Calculated properties

Sn₂Si₂CGe₃ (Amm2), ε = -4.5% along [001], all other strain components zero; r²SCAN; average distance from each atom to its closest neighbor: 2.253 angstrom; minimum first-shell coordination distance d_min of Ge: 2.314 angstrom; longest Ge–neighbour distance in the first coordination sphere: 2.554 angstrom
ordered Cd₀.₅Mg₀.₅S₀.₅Se₀.₅ (R3m), +0.75% equibiaxial strain in (0001); r²SCAN; calculated lowest direct bandgap: 1.736 eV
BeZn₄SeTe₄ (Imm2), -1.5% equibiaxial strain in (001); r²SCAN; unit cell dimension a: 4.128 angstrom; lattice constant b: 20.77 angstrom; c lattice constant: 5.997 angstrom; mass per unit volume: 5.552 g/cm³; average distance from each atom to its closest neighbor: 2.501 angstrom; minimum first-shell coordination distance d_min of Te: 2.448 angstrom
Cd3Zn3SeTe5 (P3m1); Stillinger-Weber (force field); V/N: 30.0 A^3/atom
In₂Al₅As₄Sb₃ (R3m), fixed Ga₂Al₅As₄Sb₃ cell; GGA-PBEsol; lowest zone-centre optic mode frequency (negative when imaginary): 21.43 1/cm
ordered Al₀.₂₅In₀.₅Ga₀.₂₅OF (Cm); HSE; calculated E_gap: 3.63 eV
ordered Sc₀.₅In₀.₂₅Al₀.₂₅N (Cmmm); rev-vdW-DF2; formation energy: -1.27 eV/atom
CaAl2O4 (P21/m), +0.8% biaxial strain in the (001) plane; HSE; V/N: 10.4 A^3/atom [lab value: unstrained CaAl2O4 (P21/c): volume = 12.76 Å³/atom (diffraction)]
Ti₄IrPd (P4/mmm); GGA-PBEsol; compression modulus: 173 GPa
LaPtAs (I41md), -1.5% biaxial strain in the (110) plane; HSE; calculated E_gap: 0.00 eV
Mg₆SO₃Se₂ (P1), +2% equibiaxial strain in (100); r²SCAN; unit cell dimension a: 6.125 angstrom; lattice constant b: 6.342 angstrom; c lattice constant: 6.542 angstrom; mass per unit volume: 2.992 g/cm³; average distance from each atom to its closest neighbor: 2.129 angstrom; minimum first-shell coordination distance d_min of Mg: 1.973 angstrom
Ti₂Co (I4/mcm); PET-OMAD-S (machine-learned potential); maximum zone-centre phonon frequency ω_max of the modelled cell: 269.6 1/cm
chalcopyrite ZnSiP₂ (I4̄2d), -0.8% [100] uniaxial strain; PET-OMat-S (machine-learned potential); V/N: 19.2 A^3/atom
Pt4Si3Ge (R3m); DFT-LDA; V/N: 14.9 A^3/atom
ordered GaP₀.₅As₀.₂₅Sb₀.₂₅ (I4̄2m); rMGGAC; average electron effective mass: 0.20 m_0
Hg₃In₃As₂PSe₃ (Cm); r²SCAN; mass per unit volume: 6.634 g/cm³; average distance from each atom to its closest neighbor: 2.570 angstrom; unit cell dimension a: 7.455 angstrom; lattice constant b: 12.91 angstrom; c lattice constant: 7.516 angstrom; conventional-cell β: 109.3 °
TaRuGe (P6̄m2); GGA-PBEsol; DOS within ~0.2 eV of EF: 0.492 states/eV per atom; Fermi velocity averaged over the Fermi surface: 5.881 10⁵ m/s; isotropic shear modulus μ (Hill approximation): 94.51 GPa; VRH Young's modulus: 250.6 GPa; elastic constant C11: 421.5 GPa; elastic constant C12: 237.9 GPa
HfS₃ (P2₁/m); DFT-LDA; lowest zone-centre optic mode frequency (negative when imaginary): 74.46 1/cm
SnZn4Se2Te3 (R3m); GGA-PBEsol (remark: without LO-TO splitting); highest Γ-point phonon frequency: 212 1/cm
AgGaSTe (I2₁2₁2₁); SevenNet-l3i5 (machine-learned potential); compression modulus: 45 GPa
Hf₂SnSTeSe₄ (P1); rev-vdW-DF2; DOS within ~0.4 eV of EF: 0.348 states/eV per atom
MgCd4S2Se3 (Imm2), +3% biaxial strain in the (001) plane; HSE; calculated E_gap: 1.91 eV
CdZn4Se3Te2 (Imm2); Stillinger-Weber (force field); lowest zone-centre optic mode frequency (negative when imaginary): 49.78 1/cm
CrPt₄ (I4/m); SevenNet-l3i5 (machine-learned potential) (remark: not the ground state); isotropic shear modulus μ (Hill approximation): 61.61 GPa; VRH Young's modulus: 168.2 GPa; elastic constant C11: 281.9 GPa; elastic constant C12: 162.3 GPa; elastic constant C13: 183.9 GPa; elastic constant C33: 249.8 GPa
NbRuMo₄ (Cmm2); SevenNet-l3i5 (machine-learned potential); V/N: 16.0 A^3/atom
AuAgCu (I4mm); r²SCAN; V/N: 15.4 A^3/atom
KCaAs (P4/nmm); GGA-PBEsol; formation energy: -0.84 eV/atom
LuCuS2 (P3m1); DFT-LDA; calculated lowest direct bandgap: 1.872 eV
MgGa₂SnO₆ (R3); MACE-MPA-0 (machine-learned potential); compression modulus: 167 GPa
ordered ZnSe₀.₄S₀.₄Te₀.₂ (Imm2); GGA-PBEsol; mass per unit volume: 5.100 g/cm³; average distance from each atom to its closest neighbor: 2.378 angstrom; unit cell dimension a: 3.969 angstrom; lattice constant b: 19.83 angstrom; c lattice constant: 5.599 angstrom; average bond length from Se to its 4 closest atoms: 2.443 angstrom
B1 NaBr; GGA-PBEsol; V/N: 25.9 A^3/atom [lab value: volume = 26.64 Å³/atom (diffraction)]
ZrGeSb (P4/nmm), +1% uniaxial strain along [001]; HSE; DOS within ~0.2 eV of EF: 0.287 states/eV per atom; strain-induced change in total energy: 1.181 meV atom⁻¹; axial stress under uniaxial loading (tensile positive): 1.958 GPa